Within HSE06, wurtzite InN (uniaxially strained by +3% along [11̄00], zero transverse strain) is found to have a computed minimum direct energy gap of 0.537 eV. When unstrained InN (P63mc) is measured, the band gap is 0.7 eV (photoluminescence).